Formula; Space group; System; experiment; Theory; Result
C6H11F6N2P; P21/c; at 2 GPa; C6H11F6N2P (P21/c) at ambient pressure: volume 9.88 Å³/atom (173 K, diffraction); PET-OMat-S+D3(BJ) (machine-learned potential); atomic volume 8.5 Å^3/atom
calcium lanthanum yttrium telluride CaLaY2Te4; P2/m; -; -; BEEF-vdW; E_form -1.43 eV atom⁻¹